Calculated properties

[DFT-PBE] NbTaV₂O₈ (Pm), biaxial ε∥ = +1.5%, (001) plane: maximum first-shell bond length around tantalum = 2.158 angstrom, perpendicular strain ε⊥ along the (001) normal = -1.746 %
[PET-OMat-S (machine-learned potential)] Ti₃CN₂ (Cmcm): volume per atom = 9.8 Å3/atom
[PET-OMAD-S (machine-learned potential)] SbB₅P₆ (Amm2) (remark: doubtful: it includes the strain energy of another functional's geometry): enthalpy of formation = 0.42 eV atom⁻¹
[DFT-r2SCAN] CsGaF₄ (I4̄m2): wavenumber of the lowest-lying optical phonon at the Brillouin zone centre (negative if imaginary) = -45.34 cm-1, mean high-frequency relative permittivity = 2.010, direction-averaged n(0) = 1.418, optical birefringence (extraordinary minus ordinary) = 0.007
[DFT-r2SCAN] NbP (Fm-3m) (remark: doubtful: it includes the strain energy of another functional's geometry): total-energy difference E − E_I41md = 411.1 meV atom⁻¹
[SevenNet-l3i5 (machine-learned potential)] CaAsO₃ (Fm3̄m) (remark: without LO-TO splitting): highest-frequency Γ mode without LO–TO splitting = 660 cm-1
[rev-vdW-DF2] dilithium metasilicate (Cmc2₁): calculated bandgap energy = 5.12 eV
[DFT-PBEsol] MgZn₂O₃ (P6₃mc), keeping the CdZn₂O₃ lattice: average distance from each atom to its closest neighbor = 2.033 angstrom, Mg-site bond length averaged over the 4 nearest neighbours = 2.040 angstrom
[DFT-PBE] LuTaO4 (P2/c): volume per atom = 12.7 Å3/atom; vs lab value: volume 11.92 Å³/atom (diffraction)
[DFT-PBEsol] TiWRuCu (P4mm): calculated bandgap energy = 0.00 eV
[DFT-PBEsol] ordered Ta₀.₅Nb₀.₅Si (R3̄m): D(E) averaged from about 0.2 eV below to about 0.2 eV above EF = 0.637 states/eV per atom, avg. Fermi velocity vF = 4.915 10⁵ m/s
[DFT-r2SCAN] V₆CoNi (Pm3̄) (remark: doubtful: it includes the strain energy of another functional's geometry): enthalpy of formation = -0.16 eV atom⁻¹
[DFT-PBEsol] ordered Mg₀.₂Zn₀.₈O (R3m), under 20 GPa: volume per atom = 10.6 Å3/atom
[DFT-PBE] cubic SnHfO₃, under 3 GPa: calculated bandgap energy = 1.78 eV
[DFT-PBEsol] 2H-CuAlO2 (P63/mmc): wavenumber of the lowest-lying optical phonon at the Brillouin zone centre (negative if imaginary) = 73.00 cm-1
[DFT-PBE] ZnTiIr₂ (Fm3̄m), biaxial ε∥ = -0.8%, (111) plane: calculated bandgap energy = 0.00 eV
[DFT-PBEsol] MgVAsO₆ (Cm), uniaxially strained by -0.75% along [001]: volume per atom = 12.4 Å3/atom
[PBE+D3(BJ)] cupric selenide (P4/nmm), uniaxially strained by -1.5% along [100]: D(E) averaged from about 0.2 eV below to about 0.2 eV above EF = 0.672 states/eV per atom, avg. Fermi velocity vF = 4.776 10⁵ m/s, strain energy = 0.949 meV atom⁻¹, axial stress under uniaxial loading (tensile positive) = -0.939 GPa
[DFT-PBE] KScBiTaO₆ (P4mm): calculated direct band gap = 2.084 eV
[rigid-ion Morse (force field)] ordered Sr₀.₅Ca₀.₅O (P6̄m2): volume per atom = 15.3 Å3/atom
[DFT-r2SCAN] TiSn3Se8 (P-3m1) (remark: doubtful: it includes the strain energy of another functional's geometry): enthalpy of formation = -0.61 eV atom⁻¹
[PET-OMat-S (machine-learned potential)] t-hafnium(IV) oxide, (110)-plane biaxial strain: +3%, cell clamped out of plane: strain energy = 24.18 meV atom⁻¹, average of the two in-plane principal stresses (tension taken as positive) = 10.47 GPa
[PBE+D3(BJ)] Sc3InS3Se3 (R3m): enthalpy of formation = -1.50 eV atom⁻¹
[DFT-r2SCAN] chalcopyrite copper indium selenide: volume per atom = 24.6 Å3/atom; vs lab value: volume 24.29 Å³/atom (diffraction)
[PBE+D3] Bi₃Sb₅ (R3m) (remark: doubtful: the gap is so narrow that the bands may be crossed or inverted): calculated bandgap energy = 0.05 eV
[DFT-PBEsol] ScInGaN₃ (Imm2), biaxial ε∥ = -2.4%, (001) plane (remark: without LO-TO splitting): highest-frequency Γ mode without LO–TO splitting = 661 cm-1
[rVV10] CdSnSe₂ (P6̄m2), under 3 GPa: volume per atom = 31.0 Å3/atom
[DFT (LDA)] cadmium tin diphosphide (R3m), uniaxially strained by -2.4% along [11̄00]: D(E) averaged from about 0.2 eV below to about 0.2 eV above EF = 0.137 states/eV per atom, strain energy = 2.073 meV atom⁻¹, axial stress under uniaxial loading (tensile positive) = -1.177 GPa
[vdW-DF-C09] CaCu5-type LaCo₅: calculated bandgap energy = 0.00 eV
[rev-vdW-DF2] CdGeS2 (I4/mcm): a-axis lattice constant = 8.400 angstrom, unit-cell parameter c = 5.866 angstrom, density = 3.999 g/cm3, average distance from each atom to its closest neighbor = 2.451 angstrom
[PBE+D3(BJ)] NbWMo2Se8 (Pmm2), +0.8% biaxial strain in the (010) plane (remark: doubtful): D(E) averaged from about 0.4 eV below to about 0.4 eV above EF = 0.258 states/eV per atom
[DFT-PBEsol] FeMnCdPb (P4mm), under 1.5 GPa: volumetric change = -1.732 %